Simulation summary

defect chalcopyrite ZnGa₂Se₄, +2% biaxial strain in the (001) plane by GLLB-SC → hole eff. mass (directional harmonic avg.) 0.542 m_e
MnCo₇ [P4/mmm], +1.5% uniaxial strain along [100] by GGA-PBEsol → total magnetic moment per atom 1.36 μB per atom
HfWVC₂ [R3m] by PET-OMat-S (machine-learned potential) (remark: without LO-TO splitting) → highest-frequency Γ mode without LO–TO splitting 656 cm-1
cubic perovskite SrTiO₃, +2.4% uniaxial strain along [111] by rigid-ion Morse (force field) → elastic strain energy 6.375 meV/atom, uniaxial stress (tension positive) 7.011 GPa
orthorhombic CaBr₂ by GGA-PBEsol → low-frequency dielectric constant 7.5
CuCl₂ [P3̄m1] by MACE-MPA-0 (machine-learned potential) (remark: doubtful: it includes the strain energy of another functional's geometry) → ΔEf -0.54 eV atom⁻¹ [lab value: CuCl2 (C2/m): formation enthalpy -220.1 kJ/mol (298 K)]
Al₂PAs [R3̄m], -1% biaxial strain in the (0001) plane by revPBE → volume 17.5 Å³/atom
GeSiO₄ [C2], at 3 GPa by PBE+D3(BJ) → computed bandgap energy 4.31 eV
TiVSi₂ [Pmmm], +2.4% shear strain between [100] and [010] by DFT-LDA → computed bandgap energy 0.00 eV
Sc₄O₃S₃ [P2/m] by GGA-PBE → computed bandgap energy 0.22 eV
O3-NaScO₂, +2.4% uniaxial strain along [0001] by PET-MAD-S 1.6+D3(BJ) (machine-learned potential) → volume 11.6 Å³/atom [lab value: unstrained NaScO2 (R-3m): volume 11.77 Å³/atom (diffraction)]
ZrHg₃ [Pm3̄m] by vdW-DF-C09 → electronic density of states near the Fermi level (within about 0.2 eV) 0.766 states/eV per atom, average Fermi velocity 3.919 10⁵ m/s